compound, space group, case, theory, remark, volume per atom [Å^3/atom], experimental value
BaSrAgBi, F-43m, -, AM05, -, 34.0, -
In3PAsSb, P3m1, -, PET-OMAD-S+D3(BJ) (machine-learned potential), -, 28.3, -
PdLa4O7, C2/m, uniaxial strain ε = +1% along [001], DFT-PBEsol, -, 15.2, unstrained PdLa4O7 (C2/m): volume = 15.51 Å³/atom (diffraction)
Ag2LiPSe4, I-4, -, DFT-PBEsol, -, 23.5, -
ScCuBe2Te4, I-42m, -, SevenNet-l3i5 (machine-learned potential), -, 27.0, -
CaCo3CuB, P6/mmm, +1.5% biaxial strain in the (0001) plane, PET-OMat-S (machine-learned potential), -, 12.9, -
Rb2CuPo2, Ibam, -, DFT-r2SCAN, -, 40.3, -
NiCo8, I4/mmm, -, HSE12s, doubtful: it relaxed to a cell whose proportions differ from the given one's by over 8%, 12.4, -
CmO2, Fm-3m, -, DFT-r2SCAN, -, 13.2, -
HfV2C, Cmcm, -, MACE-MPA-0 (machine-learned potential), -, 12.8, -
CsZn4Bi2As, P4/mmm, -, PET-OMat-S (machine-learned potential), -, 28.9, -
Mg4HgTe5, R-3m, -, MACE-MPA-0 (machine-learned potential), -, 27.5, -
Ti2PtPd, Pm, -, MACE-MPA-0 (machine-learned potential), doubtful, 15.6, -
CuGaOSe, P3m1, at 10 GPa, MACE-MPA-0 (machine-learned potential), -, 15.3, -
LaFBr2, R3m, -, HSE06+D3, -, 27.4, -
IrRu, P-3m1, under biaxial strain of -1% in the (0001) plane, DFT-r2SCAN, -, 13.8, -
lanthanum monogermanide, Cmcm, -, DFT-HSE06, -, 26.9, -
Ga4Al4Te3SeS4, P3m1, -, rev-vdW-DF2, -, 25.6, -
WHfO5, Pm, under biaxial strain of -1% in the (001) plane, DFT-r2SCAN, -, 12.6, -
AGSe, P3m1, -, DFT-r2SCAN, -, 21.9, AgGaSe2 (I-42d): volume = 24.26 Å³/atom (diffraction)
GaZnSiN3, Cc, -, DFT (LDA), -, 10.5, -
SnZrHf2S8, P1, -, r²SCAN+D3(BJ), -, 22.7, -
Y2CuAgSe4, Pm, -1.2% biaxial strain in the (001) plane, MACE-MPA-0 (machine-learned potential), -, 25.0, -
MgAl2GeO6, P-3m1, -2.4% biaxial strain in the (0001) plane, r²SCAN+D3(BJ), -, 10.0, -